## monoclinic EuSbO4 in P2/c
DFT (PBEsol) results
energy to promote an f electron to empty band states (Hubbard-I limit): 7.8 eV

## tetragonal LaPt2O4 in I4_1/a
DFT (PBEsol) results
formation energy from the elements: -1.65 eV per atom

## orthorhombic CrU2N3 in Immm
DFT (r2SCAN) results
formation energy from the elements: -1.36 eV per atom

## orthorhombic MnPa2O6 in Immm
r2SCAN+U results
FM stabilisation energy against the most favourable competing order: -3 meV per magnetic atom

## monoclinic K3NiO2(O2)2 in C2/c
DFT (r2SCAN) results
V/N: 18.7 A^3/atom

## rhombohedral CaEuN in R3m
r2SCAN+rVV10 results
formation energy from the elements: -0.94 eV per atom

## tetragonal BaSiP2 in I-42d
r2SCAN+rVV10 results
formation energy from the elements: -0.86 eV per atom

## orthorhombic CsRbPa2Se6 in Amm2
r2SCANh results
magnetization M: 0.00 μB/atom

## monoclinic CoMoCl5 in C2/m
DFT (PBE) results
V/N: 28.9 A^3/atom

## trigonal CaMgMnBi2 in P-3m1
hybrid DFT (HSE06) results
computed band gap E_g: 1.01 eV

## GdAu2Sn in Fm-3m
DFT (r2SCAN) results
modulus of rigidity (G): 17 GPa
elastic modulus: 48 GPa

## PbO2 in R-3m
r2SCAN+rVV10 results
V/N: 12.9 A^3/atom
experiment: PbO2 (P42/mnm): volume = 13.88 Å³/atom (diffraction)

## Na7Gd3O6(O2)2 in P-3m1
DFT (r2SCAN) results
formation energy from the elements: -2.22 eV per atom

## rhombohedral Mn2Be3Ga in R-3m
DFT (LDA) results
formation energy from the elements: -0.09 eV per atom

## VO(BO3) in P3m1
DFT (PBE) results
computed band gap E_g: 2.89 eV

## Li5Fe3O8 in C2
hybrid DFT (HSE06) results
electronic band gap at the HSE06 level: 1.39 eV